Relaxed structures from a DFT study of Re on C's site in Si2CN4 (Aea2)

They can include metastable forms and reference structures, such as a clean host or a free molecule. Learned potentials proposed many of the starting structures, and made any amorphous part.

A periodic cell (C23N96ReSi48, charge +3), relaxed in r2SCAN:
168
Lattice="0 -13.9259 0 0 0 -14.5487 10.9346 -6.963 -7.2743" pbc="T T T"
N 10.266 -17.539 -21.082
Si 7.582 -18.147 -19.397
Si 10.395 -16.947 -19.438
N 10.804 -15.3 -19.38
Si 8.754 -9.855 -19.431
N 8.54 -8.183 -19.322
C 8.187 -7.029 -19.243
N 7.853 -5.873 -19.128
N 8.875 -17.232 -18.674
N 10.247 -10.294 -18.674
N 7.495 -10.708 -18.635
Si 8.71 -16.729 -17.023
Si 7.684 -11.058 -16.96
Si 10.412 -9.784 -17.021
Si 4.933 -9.715 -16.97
Si 5.933 -4.072 -16.959
N 8.388 -15.071 -16.897
N 10.851 -8.152 -16.945
C 8.214 -13.879 -16.807
N 8.033 -12.691 -16.672
C 5.346 -6.876 -16.686
N 5.508 -5.68 -16.655
N 5.16 -8.071 -16.649
N 7.443 -17.611 -16.22
N 10.208 -17.098 -16.234
N 6.171 -10.653 -16.214
N 3.433 -10.229 -16.209
N 8.898 -10.06 -16.234
N 4.694 -3.043 -16.234
Si 10.364 -16.688 -14.563
Si 4.785 -16.552 -14.577
Si 8.752 -9.647 -14.559
Si 2.209 -4.35 -14.559
Si 7.574 -17.94 -14.537
N 1.273 -13.151 -14.45
Si 0.705 -11.343 -14.542
Si 6.04 -10.975 -14.54
Si 3.278 -9.807 -14.545
Re 1.86 -14.804 -14.383
N 4.57 -14.826 -14.358
N 0.406 -1.78 -14.354
N 10.723 -15.057 -14.342
C 10.893 -13.864 -14.316
C 5.172 -13.738 -14.346
N 5.66 -12.654 -14.288
N 2.796 -8.204 -14.332
N 8.403 -7.998 -14.347
C 2.882 -7.008 -14.318
C 8.083 -6.833 -14.308
N 2.985 -5.799 -14.251
N 7.748 -5.672 -14.218
N 3.191 -3.038 -13.874
N 6.059 -17.392 -13.803
N 8.85 -17.047 -13.789
N 7.534 -10.627 -13.793
N 4.792 -10.062 -13.783
N 10.248 -10.041 -13.792
N 0.663 -4.287 -13.775
N 2.108 -10.781 -13.715
N 2.474 -14.994 -12.372
Si 8.72 -16.696 -12.101
Si 7.67 -11.028 -12.118
Si 10.418 -9.764 -12.1
Si 4.961 -9.61 -12.117
Si 5.899 -3.94 -12.144
Si 3.129 -2.782 -12.135
Si 2.257 -10.978 -12.018
C 5.366 -6.755 -11.964
Si 0.518 -4.393 -12.04
C 8.214 -13.863 -11.876
C 2.632 -13.809 -11.94
N 7.956 -12.683 -11.89
N 5.297 -7.961 -11.944
C 0.066 -7.172 -11.871
N 5.411 -5.546 -11.948
N 8.464 -15.045 -11.807
N 2.735 -12.664 -11.675
N 10.892 -8.179 -11.744
N 0.281 -6.006 -11.598
N 7.425 -17.613 -11.385
N 10.21 -17.202 -11.363
N 4.672 -16.853 -11.408
N 6.164 -10.59 -11.374
N 2.009 -3.783 -11.357
N 0.704 -10.843 -11.334
N 8.901 -10.101 -11.347
N 3.444 -9.981 -11.337
Si 7.577 -18.135 -9.743
Si 10.414 -16.959 -9.677
Si 4.902 -16.619 -9.683
Si 5.972 -11.01 -9.715
Si 8.754 -9.819 -9.654
Si 0.527 -11.115 -9.633
Si 3.268 -9.667 -9.639
N 7.81 -5.889 -9.608
Si 2.21 -4.083 -9.647
C 0.043 -13.927 -9.503
C 5.426 -13.82 -9.479
N 5.51 -12.622 -9.531
C 8.192 -7.028 -9.474
N 5.321 -15.02 -9.385
C 2.767 -6.866 -9.384
N 2.689 -5.664 -9.362
N 10.909 -15.377 -9.32
N 0.198 -12.743 -9.314
N 8.581 -8.164 -9.294
N 2.852 -8.066 -9.347
N 6.093 -17.664 -8.974
N 8.899 -17.325 -8.952
N 3.379 -3.027 -8.951
N 7.494 -10.765 -8.942
N 2.056 -10.69 -8.948
N 10.236 -10.419 -8.947
N 4.795 -10.027 -8.932
N 0.675 -3.761 -8.944
Si 8.764 -16.947 -7.284
Si 7.616 -11.263 -7.294
Si 2.211 -11.025 -7.266
Si 10.417 -10.268 -7.27
Si 0.503 -4.092 -7.263
Si 5.92 -4.117 -7.287
Si 3.231 -2.714 -7.258
Si 4.973 -9.729 -7.246
C 8.262 -14.1 -7.099
N 7.946 -12.928 -7.124
N 5.473 -5.728 -7.061
N 8.59 -15.266 -7.038
N 2.857 -15.029 -6.952
C 2.73 -13.831 -6.99
N 2.607 -12.633 -6.961
C 5.449 -6.932 -7.015
N 0.126 -5.708 -6.957
N 5.426 -8.136 -6.906
N 7.459 -17.776 -6.53
N 6.142 -10.793 -6.52
N 0.671 -10.68 -6.55
N 8.902 -10.353 -6.529
N 3.426 -10.041 -6.532
N 2.027 -3.718 -6.537
N 4.746 -3.101 -6.51
Si 0.526 -11.107 -4.9
Si 3.264 -9.69 -4.865
Si 2.193 -4.114 -4.883
Si 4.892 -16.673 -4.831
Si 5.98 -11.074 -4.828
N 0.267 -12.757 -4.656
C 0.093 -13.947 -4.604
C 2.79 -6.886 -4.611
N 2.728 -5.682 -4.599
N 5.239 -15.063 -4.482
C 5.429 -13.872 -4.536
N 5.598 -12.682 -4.498
N 2.864 -8.087 -4.549
N 6.09 -17.677 -4.091
N 2.032 -10.675 -4.135
N 4.77 -10.07 -4.094
N 0.66 -3.871 -4.123
N 3.331 -3.055 -4.085
N 2.789 -12.826 -2.57
Si 2.258 -11.125 -2.523
Si 0.52 -4.372 -2.495
Si 3.146 -2.881 -2.409
C 2.677 -13.962 -2.279
N 0.253 -6.024 -2.273
C 0.1 -7.219 -2.191
N 2.506 -15.139 -1.809
N 0.738 -11.049 -1.685
N 2.009 -3.943 -1.677

A periodic cell (C11N48ReSi24, charge +3), relaxed in r2SCAN with forces of up to 0.40 eV/Å left:
84
Lattice="10.9346 0 0 5.4673 -6.963 -7.2743 5.4673 6.963 -7.2743" pbc="T T T"
C 16.472 -0.089 -14.277
N 13.417 1.128 -12.078
C 13.585 -0.061 -11.979
N 13.736 -1.254 -11.85
C 19.134 -0.01 -11.781
N 19.026 1.191 -11.82
N 19.241 -1.214 -11.678
Si 14.126 4.039 -9.775
Si 7.59 -4.188 -9.66
Si 13.251 -4.148 -9.664
Si 10.455 -2.965 -9.673
Si 15.833 -2.699 -9.732
Si 11.446 2.688 -9.71
Si 16.909 2.854 -9.736
Si 8.761 4.07 -9.685
N 11.174 1.032 -9.486
N 16.315 -1.143 -9.394
C 10.987 -0.161 -9.424
C 16.413 0.06 -9.447
N 16.526 1.254 -9.427
N 10.809 -1.355 -9.304
N 11.685 -4.013 -8.958
N 15.644 3.802 -8.999
N 16.992 -3.76 -8.942
N 8.92 -3.408 -8.933
N 14.349 -3.067 -8.922
N 12.943 3.147 -8.941
N 7.454 3.267 -8.944
N 10.231 3.655 -8.933
N 16.152 6.058 -7.854
Si 8.787 -2.813 -7.307
Si 7.64 2.842 -7.284
Si 10.422 4.058 -7.264
Si 15.838 4.222 -7.35
Si 11.518 -4.252 -7.243
Si 5.949 -3.76 -7.208
Si 14.12 -2.665 -7.242
N 8.453 -1.161 -7.209
C 8.158 0.011 -7.159
Si 13.176 2.865 -7.25
N 7.85 1.179 -7.077
N 10.805 5.689 -7.083
N 13.562 -1.096 -7.026
C 13.655 0.108 -7.005
N 11.209 -5.867 -6.882
N 5.394 -5.433 -6.879
N 13.742 1.311 -6.922
N 10.275 -3.244 -6.563
N 13.031 -3.799 -6.526
N 7.485 -3.658 -6.529
N 15.684 -2.834 -6.48
N 11.642 3.1 -6.491
N 6.164 3.398 -6.519
N 8.904 3.725 -6.518
N 14.346 3.977 -6.525
Si 7.623 -4.189 -4.892
Si 10.396 -2.871 -4.893
Si 6.006 2.839 -4.868
Si 8.733 4.112 -4.853
Si 13.167 -4.155 -4.846
Si 4.942 -2.713 -4.754
N 5.606 1.206 -4.803
Si 11.454 2.767 -4.818
Si 14.2 4.163 -4.784
N 10.672 -1.205 -4.665
C 5.473 0.032 -4.576
C 10.851 -0.021 -4.591
N 11.002 1.173 -4.382
N 5.339 -1.14 -4.291
N 6.127 -3.815 -4.104
N 11.637 -3.773 -4.124
N 8.881 -3.273 -4.145
N 3.411 -3.137 -4.083
N 7.56 3.062 -4.079
N 13.004 3.063 -4.07
N 4.795 3.76 -4.082
N 10.261 3.808 -4.1
N 8.218 -1.209 -2.384
C 8.446 -0.064 -2.213
N 2.992 -1.156 -2.126
C 2.438 -0.124 -2.035
N 1.778 0.965 -1.889
N 8.801 1.142 -1.945
Re 10.776 0.731 -1.136

A periodic cell (C11N48ReSi24, charge +3), relaxed in r2SCAN with forces of up to 0.18 eV/Å left:
84
Lattice="10.9346 0 0 5.4673 -6.963 -7.2743 5.4673 6.963 -7.2743" pbc="T T T"
C 16.259 0.137 -14.325
N 11.221 0.979 -13.414
Re 11.081 -0.616 -12.705
N 19.961 -0.975 -12.286
N 13.155 -1.081 -12.135
C 19.31 0.102 -12.12
N 18.802 1.155 -11.962
C 13.532 0.106 -11.891
N 13.725 1.258 -11.669
N 15.611 -2.971 -11.363
N 10.844 -1.041 -10.201
Si 10.402 -2.738 -9.793
Si 7.682 -4.079 -9.71
Si 13.108 -4.118 -9.662
C 10.93 0.106 -9.715
Si 16.93 2.77 -9.743
Si 11.423 2.915 -9.657
Si 8.668 4.19 -9.708
Si 15.865 -2.827 -9.632
N 16.672 1.11 -9.586
Si 14.189 4.203 -9.633
C 16.52 -0.076 -9.445
N 11.019 1.245 -9.379
N 16.394 -1.268 -9.265
N 8.888 -3.039 -8.976
N 7.483 3.18 -8.952
N 17.064 -3.938 -8.891
N 11.609 -3.598 -8.946
N 14.34 -3.159 -8.932
N 12.936 3.222 -8.932
N 15.673 3.631 -8.946
N 10.197 3.886 -8.944
Si 11.398 -4.017 -7.282
Si 8.695 -2.774 -7.268
Si 14.204 -2.815 -7.26
Si 7.719 2.731 -7.304
Si 13.016 2.782 -7.274
Si 15.866 3.752 -7.282
Si 10.326 4.276 -7.266
Si 6.026 -4.255 -7.179
N 10.965 -5.635 -7.083
N 8.346 1.179 -7.112
N 13.996 -1.168 -6.952
C 8.23 -0.021 -7.048
C 13.627 -0.018 -7.011
N 13.253 1.132 -7.026
N 8.128 -1.222 -6.937
N 10.597 5.91 -6.942
N 5.502 5.364 -6.819
N 7.561 -3.891 -6.495
N 12.932 -3.727 -6.536
N 15.679 -3.36 -6.498
N 10.22 -3.018 -6.511
N 6.153 2.824 -6.533
N 11.557 3.312 -6.518
N 14.334 3.642 -6.536
N 8.802 3.851 -6.529
Si 13.053 -4.065 -4.876
Si 14.221 4.14 -4.916
Si 8.6 4.176 -4.866
Si 7.729 -4.056 -4.778
Si 4.918 -2.916 -4.841
Si 10.388 -2.641 -4.832
Si 5.997 2.632 -4.817
Si 11.382 3.004 -4.839
N 5.305 -1.297 -4.651
N 10.783 -1.019 -4.577
C 10.931 0.181 -4.56
C 5.473 -0.115 -4.533
N 11.09 1.379 -4.482
N 5.639 1.071 -4.355
N 4.784 3.733 -4.181
N 6.166 -3.842 -4.073
N 11.575 -3.702 -4.112
N 3.408 -3.263 -4.084
N 8.869 -3.01 -4.065
N 7.47 3.165 -4.081
N 12.891 3.48 -4.065
N 2.728 1.28 -2.37
N 2.792 -1.138 -2.288
C 2.755 0.069 -2.346
C 8.204 0.038 -2.052
N 7.916 1.211 -2.07
N 8.499 -1.133 -1.955

A periodic cell (C11N48ReSi24, charge +1), relaxed in r2SCAN with forces of up to 0.36 eV/Å left:
84
Lattice="10.9346 0 0 5.4673 -6.963 -7.2743 5.4673 6.963 -7.2743" pbc="T T T"
C 16.351 0.062 -14.256
N 19.406 -1.109 -12.07
C 19.235 0.079 -11.978
C 13.618 0.014 -11.807
N 13.481 1.212 -11.837
N 19.082 1.27 -11.837
N 13.758 -1.182 -11.708
Si 7.7 -3.963 -9.757
Si 13.106 -4.205 -9.681
Si 10.429 -2.754 -9.713
Si 15.837 -2.846 -9.699
Si 16.946 2.74 -9.714
Si 11.375 2.871 -9.68
Si 14.164 4.092 -9.658
Si 8.674 4.219 -9.673
N 10.818 -1.128 -9.492
C 16.496 -0.072 -9.457
C 10.853 0.078 -9.47
N 16.85 1.081 -9.472
N 16.169 -1.228 -9.38
N 10.876 1.284 -9.389
N 17.121 -3.781 -8.973
N 11.605 -3.755 -8.938
N 14.356 -3.273 -8.941
N 8.904 -3.083 -8.935
N 12.897 3.164 -8.937
N 7.458 3.285 -8.908
N 15.64 3.543 -8.943
N 10.197 3.94 -8.936
N 6.097 -5.873 -7.282
Si 6.074 -4.145 -7.293
Si 11.433 -4.091 -7.257
Si 14.208 -2.881 -7.28
Si 13.028 2.735 -7.276
Si 7.688 2.812 -7.251
Si 15.823 3.826 -7.272
Si 8.736 -2.747 -7.243
Si 10.353 4.222 -7.23
C 13.622 -0.076 -7.06
C 8.307 0.059 -7.057
N 13.297 1.086 -7.054
N 8.316 1.265 -7.089
N 5.398 5.46 -7.074
N 10.981 -5.7 -6.993
N 13.952 -1.235 -7.011
N 8.317 -1.141 -6.97
N 10.771 5.824 -6.914
N 12.954 -3.774 -6.513
N 7.529 -3.727 -6.488
N 15.698 -3.34 -6.514
N 10.246 -3.093 -6.499
N 6.131 2.932 -6.497
N 11.536 3.179 -6.526
N 14.308 3.626 -6.522
N 8.803 3.905 -6.505
Si 4.919 -2.831 -4.869
Si 14.208 4.196 -4.907
Si 7.652 -4.121 -4.812
Si 13.126 -4.103 -4.839
Si 10.386 -2.776 -4.81
N 5.351 -1.21 -4.76
Si 5.971 2.744 -4.79
Si 11.433 2.858 -4.843
Si 8.67 4.177 -4.802
C 5.462 -0.024 -4.598
N 10.78 -1.159 -4.501
C 10.975 0.032 -4.534
N 11.201 1.218 -4.49
N 5.559 1.16 -4.374
N 6.116 -3.773 -4.08
N 11.602 -3.784 -4.092
N 8.864 -3.146 -4.073
N 3.37 -3.048 -4.081
N 7.493 3.132 -4.084
N 12.932 3.35 -4.121
N 4.764 3.795 -4.11
N 10.199 3.788 -4.097
N 2.814 1.324 -2.479
C 2.793 0.154 -2.307
C 8.196 -0.059 -2.107
N 7.928 1.117 -2.125
N 8.462 -1.235 -2.028
N 2.625 -1.049 -1.936
Re 1.1 -0.48 -0.524

A periodic cell (C11N48ReSi24, charge +1), relaxed in r2SCAN with forces of up to 0.38 eV/Å left:
84
Lattice="10.9346 0 0 5.4673 -6.963 -7.2743 5.4673 6.963 -7.2743" pbc="T T T"
C 16.464 -0.049 -14.327
Re 21.026 0.43 -13.51
N 19.378 1.053 -12.258
C 13.71 0.054 -11.959
N 13.541 1.247 -12.01
N 13.891 -1.135 -11.857
C 19.129 -0.148 -11.946
N 19.057 -1.322 -11.768
N 17.125 2.986 -11.39
Si 7.671 -4.174 -9.667
Si 13.136 -4.138 -9.736
Si 10.409 -2.815 -9.716
Si 15.856 -2.809 -9.738
Si 11.467 2.83 -9.735
Si 16.933 2.795 -9.669
Si 8.73 4.133 -9.707
Si 14.203 4.16 -9.705
N 10.829 -1.198 -9.497
N 16.187 -1.171 -9.512
C 10.959 0 -9.531
N 11.078 1.2 -9.518
C 16.351 0.017 -9.429
N 16.521 1.206 -9.29
N 11.617 -3.807 -8.977
N 17.103 -3.705 -8.958
N 8.892 -3.152 -8.966
N 14.355 -3.184 -8.97
N 7.52 3.163 -8.956
N 12.98 3.17 -8.974
N 10.247 3.78 -8.966
N 15.728 3.831 -8.948
Si 11.479 -4.193 -7.308
Si 6.064 -3.946 -7.278
Si 14.179 -2.821 -7.304
Si 8.82 -2.728 -7.292
Si 13.079 2.756 -7.309
Si 7.654 2.864 -7.269
Si 10.41 4.118 -7.285
Si 15.791 4.129 -7.257
N 8.635 -1.069 -7.066
C 13.593 -0.049 -7.073
N 13.484 1.147 -7.08
N 11.129 -5.814 -7.013
N 5.848 -5.634 -7.037
N 13.694 -1.246 -7.002
C 8.289 0.085 -7.026
N 10.891 5.714 -7.016
N 7.956 1.241 -6.93
N 15.861 5.805 -6.822
N 13.007 -3.849 -6.557
N 7.54 -3.568 -6.513
N 10.293 -3.218 -6.531
N 15.703 -3.095 -6.531
N 11.575 3.085 -6.534
N 6.143 3.275 -6.529
N 14.29 3.692 -6.513
N 8.875 3.838 -6.548
Si 13.18 -4.195 -4.896
Si 7.702 -4.078 -4.878
Si 11.406 2.712 -4.855
Si 5.993 2.861 -4.868
Si 8.733 4.193 -4.87
Si 10.474 -2.899 -4.85
Si 4.933 -2.769 -4.846
Si 14.131 3.979 -4.838
C 10.98 -0.111 -4.595
C 5.423 0.045 -4.615
N 10.975 1.096 -4.602
N 5.616 1.233 -4.639
N 10.992 -1.32 -4.53
N 5.222 -1.143 -4.535
N 6.175 -3.738 -4.131
N 3.434 -3.253 -4.105
N 8.944 -3.175 -4.095
N 12.941 3.024 -4.093
N 7.492 3.246 -4.12
N 4.735 3.792 -4.118
N 10.235 3.752 -4.124
N 8.043 1.196 -2.264
N 2.883 -1.202 -2.224
N 8.321 -1.195 -2.162
C 2.724 -0.009 -2.156
C 8.189 0.002 -2.24
N 2.576 1.185 -2.04

A periodic cell (C11N48ReSi24, charge -1), relaxed in r2SCAN with forces of up to 0.19 eV/Å left:
84
Lattice="10.9346 0 0 5.4673 -6.963 -7.2743 5.4673 6.963 -7.2743" pbc="T T T"
C 16.397 0.007 -14.312
N 12.226 1.085 -13.284
C 19.134 -0.007 -11.89
N 19.024 1.196 -11.893
N 13.822 -1.205 -11.766
N 19.237 -1.213 -11.823
C 13.835 -0.01 -11.616
N 13.85 1.192 -11.421
Si 14.137 4.066 -9.78
Si 13.118 -4.194 -9.732
Si 7.592 -4.146 -9.677
Si 10.395 -2.865 -9.739
Si 15.807 -2.733 -9.734
Si 11.417 2.78 -9.7
Si 16.944 2.854 -9.716
Si 8.741 4.322 -9.709
N 10.774 -1.234 -9.5
N 15.972 -1.064 -9.525
C 10.884 -0.032 -9.464
C 16.391 0.066 -9.491
N 10.989 1.167 -9.363
N 16.82 1.19 -9.401
N 11.608 -3.824 -8.974
N 17.088 -3.541 -8.964
N 8.899 -3.253 -8.971
N 14.324 -3.209 -8.979
N 12.936 3.129 -8.959
N 7.485 3.363 -8.973
N 15.634 3.699 -9
N 10.238 3.817 -8.966
Re 6.359 -6.653 -7.501
Si 15.813 4.229 -7.356
N 16.161 5.89 -7.377
Si 6.033 -4.121 -7.333
Si 11.433 -4.139 -7.288
Si 14.182 -2.871 -7.295
Si 8.731 -2.744 -7.312
Si 13.122 2.794 -7.288
Si 7.643 2.935 -7.318
Si 10.414 4.158 -7.288
N 8.465 -1.068 -7.247
C 8.239 0.114 -7.175
N 8.026 1.299 -7.068
N 10.989 -5.751 -7.007
N 13.87 -1.224 -7.023
C 13.687 -0.03 -7.044
N 13.511 1.164 -7.006
N 10.872 5.765 -6.999
N 10.245 -3.124 -6.561
N 6.125 3.281 -6.564
N 12.953 -3.809 -6.538
N 7.499 -3.608 -6.523
N 15.667 -3.31 -6.529
N 11.597 3.14 -6.532
N 14.32 3.805 -6.547
N 8.877 3.868 -6.543
Si 7.617 -4.375 -4.924
Si 4.955 -2.879 -4.869
Si 10.339 -2.848 -4.861
Si 5.979 2.807 -4.916
Si 11.439 2.786 -4.854
Si 14.168 4.123 -4.861
Si 8.714 4.152 -4.857
Si 13.139 -4.129 -4.849
N 5.429 -1.249 -4.731
C 5.505 -0.044 -4.74
N 5.599 1.163 -4.724
C 10.871 -0.023 -4.593
N 11.019 1.177 -4.572
N 10.713 -1.215 -4.549
N 8.817 -3.218 -4.177
N 6.124 -3.891 -4.104
N 11.601 -3.799 -4.13
N 3.408 -3.116 -4.11
N 7.499 3.142 -4.14
N 12.979 3.092 -4.108
N 4.758 3.749 -4.137
N 10.237 3.794 -4.123
N 3.101 -0.961 -2.276
N 8.301 -1.255 -2.23
C 8.156 -0.061 -2.241
N 8.004 1.14 -2.195
N 2.031 1.164 -1.799
C 2.404 -0.1 -1.656

A periodic cell (C11N48ReSi24, charge -3), relaxed in r2SCAN with forces of up to 0.31 eV/Å left:
84
Lattice="10.9346 0 0 5.4673 -6.963 -7.2743 5.4673 6.963 -7.2743" pbc="T T T"
Re 20.737 -0.009 -14.345
C 16.368 0.064 -14.313
C 19.449 -0.011 -12.69
N 19.224 -1.201 -12.117
N 19.079 1.096 -12.048
C 13.654 0 -11.877
N 13.552 1.206 -11.868
N 13.765 -1.202 -11.816
Si 7.687 -4.096 -9.709
Si 10.445 -2.825 -9.737
Si 15.852 -2.811 -9.71
Si 11.454 2.829 -9.716
Si 16.995 2.767 -9.73
Si 8.735 4.161 -9.723
Si 13.185 -4.346 -9.642
Si 14.199 4.216 -9.611
N 16.055 -1.156 -9.476
C 10.883 0.014 -9.518
C 16.459 -0.023 -9.481
N 10.979 1.216 -9.51
N 10.792 -1.187 -9.447
N 16.841 1.114 -9.403
N 11.649 -3.783 -8.965
N 14.386 -3.248 -8.95
N 12.974 3.1 -8.98
N 15.714 3.597 -8.975
N 17.147 -3.645 -8.946
N 8.941 -3.187 -8.948
N 7.536 3.217 -8.94
N 10.251 3.821 -8.95
Si 11.499 -4.103 -7.287
Si 5.986 -4.009 -7.268
Si 8.769 -2.818 -7.276
Si 14.216 -2.815 -7.301
Si 7.724 2.8 -7.283
Si 13.08 2.771 -7.299
Si 15.894 3.918 -7.287
Si 10.388 4.204 -7.272
N 5.341 -5.518 -7.073
N 13.77 -1.2 -7.146
C 8.326 0.012 -7.107
C 13.463 -0.043 -7.114
N 8.321 1.217 -7.115
N 11.048 -5.706 -6.984
N 8.344 -1.193 -7.043
N 13.104 1.103 -7.032
N 5.394 5.498 -6.976
N 10.681 5.842 -7.031
N 7.539 -3.759 -6.515
N 13.001 -3.747 -6.544
N 10.28 -3.131 -6.51
N 15.761 -2.941 -6.525
N 6.197 2.939 -6.524
N 11.611 3.262 -6.519
N 14.407 3.484 -6.521
N 8.876 3.827 -6.51
Si 13.21 -4.297 -4.9
Si 11.484 2.856 -4.851
Si 14.207 4.187 -4.93
Si 7.701 -4.109 -4.831
Si 4.927 -2.788 -4.825
Si 10.445 -2.825 -4.812
Si 6.022 2.768 -4.821
Si 8.705 4.127 -4.819
N 10.867 -1.19 -4.554
C 10.967 0.014 -4.602
N 11.081 1.216 -4.611
N 5.56 1.181 -4.472
N 5.286 -1.205 -4.358
C 5.44 -0.014 -4.447
N 6.162 -3.778 -4.12
N 11.664 -3.846 -4.129
N 3.421 -3.205 -4.107
N 8.904 -3.122 -4.072
N 7.547 3.092 -4.073
N 13.003 3.18 -4.109
N 4.806 3.786 -4.13
N 10.249 3.802 -4.109
N 2.895 -1.162 -2.224
C 2.702 0.028 -2.202
N 7.966 1.027 -2.086
N 2.51 1.218 -2.136
N 8.374 -1.255 -1.79
C 8.499 0.023 -1.4

A periodic cell (C11N48ReSi24, charge -3), relaxed in r2SCAN with forces of up to 0.70 eV/Å left:
84
Lattice="10.9346 0 0 5.4673 -6.963 -7.2743 5.4673 6.963 -7.2743" pbc="T T T"
Re 12.074 -0.017 -14.362
C 16.432 -0.068 -14.325
C 13.343 0.006 -12.696
N 13.7 -1.108 -12.056
N 13.579 1.193 -12.125
N 19.24 -1.232 -11.858
C 19.141 -0.025 -11.877
N 19.026 1.177 -11.825
Si 13.14 -4.166 -9.726
Si 10.411 -2.845 -9.721
Si 15.81 -2.763 -9.741
Si 11.427 2.812 -9.744
Si 16.953 2.813 -9.711
Si 14.18 4.091 -9.715
Si 8.691 4.342 -9.659
Si 7.66 -4.232 -9.613
N 10.857 -1.225 -9.517
C 10.975 -0.025 -9.521
C 16.347 0.029 -9.481
N 15.955 -1.105 -9.435
N 11.083 1.174 -9.448
N 16.756 1.16 -9.443
N 11.624 -3.822 -8.953
N 17.091 -3.586 -8.977
N 8.895 -3.128 -8.98
N 12.932 3.174 -8.954
N 7.486 3.258 -8.958
N 10.222 3.77 -8.974
N 14.335 -3.212 -8.948
N 15.657 3.65 -8.949
Si 11.479 -4.21 -7.277
Si 5.973 -3.933 -7.293
Si 8.786 -2.78 -7.303
Si 14.147 -2.812 -7.285
Si 7.663 2.818 -7.312
Si 13.1 2.802 -7.281
Si 15.883 4.009 -7.269
Si 10.378 4.097 -7.297
N 8.129 1.209 -7.171
N 13.534 -1.235 -7.106
N 8.731 -1.111 -7.052
C 8.405 0.043 -7.134
C 13.535 -0.03 -7.11
N 13.517 1.175 -7.059
N 5.563 5.528 -7.055
N 11.149 -5.84 -7.032
N 5.544 -5.509 -6.969
N 10.843 5.698 -7.008
N 8.876 3.746 -6.553
N 12.994 -3.842 -6.517
N 7.458 -3.488 -6.526
N 10.263 -3.255 -6.526
N 15.678 -2.936 -6.535
N 6.119 2.946 -6.533
N 11.591 3.12 -6.516
N 14.335 3.729 -6.517
Si 7.66 -4.196 -4.939
Si 10.384 -2.865 -4.855
Si 8.66 4.293 -4.908
Si 13.164 -4.148 -4.825
Si 4.915 -2.78 -4.831
Si 6.016 2.779 -4.833
Si 11.421 2.812 -4.818
Si 14.17 4.087 -4.834
N 10.787 -1.226 -4.611
C 10.892 -0.023 -4.606
N 10.978 1.183 -4.562
N 5.382 -1.196 -4.473
C 5.501 -0.001 -4.463
N 5.656 1.191 -4.389
N 6.13 -3.796 -4.136
N 11.621 -3.812 -4.113
N 8.866 -3.194 -4.113
N 3.391 -3.112 -4.082
N 12.967 3.093 -4.078
N 7.522 3.193 -4.113
N 4.775 3.758 -4.123
N 10.208 3.844 -4.14
N 8.397 -1.226 -2.154
N 2.98 -1.012 -2.16
C 8.224 -0.033 -2.207
N 8.043 1.159 -2.215
N 2.494 1.249 -1.724
C 2.42 -0.066 -1.416
